## CoGa₂IrO₈ (cobalt gallium iridium oxide) (space group Cmmm, #65)
r2SCAN+U results
Co 3d orbital occupancy per atom: 6.9
band center ε_3d − E_F of occupied Co states: -3.96 eV
Ga 4s orbital occupancy per atom: 0.5
band center ε_4s − E_F of occupied Ga states: -6.70 eV
Ga 4p orbital occupancy per atom: 0.7
band center ε_4p − E_F of occupied Ga states: -4.79 eV

## Tl₄CdI₆ (thallium cadmium iodide) (space group P4/mnc, #128)
r2SCAN shifted to the HSE06 gap+SOC results
n(E ⊥ c) at 589 nm: 2.82
n (E ∥ c, λ = 589 nm): 2.85

## Cl₇ITi₃ (space group Cm, #8)
r2SCAN+U+rVV10 shifted to the HSE06 gap results
long-wavelength limit of the optical refractive index n_∞: 2.19
ε_∞: 4.80
index of refraction at 589 nm: 1.92
optical anisotropy Δn in the long-wavelength limit: 0.589
optical anisotropy Δn (589 nm): 0.742
direct-transition absorption onset at α = 1 × 10⁴ cm⁻¹: 1.25 eV

## Na₂Co₃Cl₈ (sodium cobalt chloride) (space group R3̄m, #166)
r2SCAN+U results
m_h* (ab plane): 2.1 m₀

## YPdCuSi₂ (yttrium palladium copper silicide) (space group I4̄m2, #119)
r2SCAN results
remark: metallic, and in good metals electrons carry most of the heat
carrier thermal conductivity at 300 K according to the Wiedemann–Franz law: 66 W m⁻¹ K⁻¹
Pugh ratio (K/G): 1.98
longitudinal elastic wave velocity (v_l): 5.92 km s⁻¹
speed of sound (transverse waves): 3.25 km s⁻¹
Debye sound velocity v_D: 3.63 km s⁻¹
characteristic Debye temperature Θ: 426 K
lower limit of lattice thermal conductivity: 1.1 W m⁻¹ K⁻¹

## CsEuPSe₄ (space group P2₁/m, #11)
r2SCAN+rVV10 results
Eu NQCC (absolute value): 171 MHz
frequency of the uppermost Eu NQR line: 49.7 MHz
V_zz at the P nucleus: 0.58 ×10²¹ V/m²
EFG asymmetry parameter η at the P site: 0.33

## VF₃·2H₂O (space group P2₁/c, #14)
r2SCAN+U+rVV10 results
elastic stiffness C46: -0.5 GPa

## intermetallic MgRuBi (space group P4/nmm, #129)
r2SCAN results
imaginary dielectric function ε_2 (interband only) at 3 eV: 8.8
imaginary dielectric function ε_2 (interband only) at 5 eV: 8.6

## CsAgBr₂ (cesium silver bromide) (space group Cmcm, #63)
r2SCAN+rVV10 results
pressure coefficient of the band gap dE_g/dP: 21.2 meV/GPa
computed ∂E_g/∂(ln V): -0.47 eV
computed change in the smallest direct energy gap per unit volumetric strain: -1.54 eV
bulk modulus: 22.2 GPa

## Na2BiScS4 (space group P2/m)
r2SCAN results
Bi 6s orbital occupancy per atom: 2.0
occupied Bi 6s band center relative to the valence band maximum: -9.71 eV
Bi 6p orbital occupancy per atom: 2.1
Sc 3d orbital occupancy per atom: 1.5
S 3p orbital occupancy per atom: 4.9
occupied S 3p band center relative to the valence band maximum: -2.20 eV

## BrHTeZr (space group R3m, #160)
r2SCAN+rVV10 results
minimum Zr–H interatomic distance: 2.12 Å
minimum H–Br interatomic distance: 2.83 Å
minimum Zr–Te interatomic distance: 2.89 Å

## neon (space group Fm3̄m, #225)
r2SCAN+SOC results
r2SCAN band gap with spin-orbit coupling: 13.31 eV
measured: Ne (Fm-3m): band gap = 21.58 eV (at an unstated temperature, by optical transmission, on a film)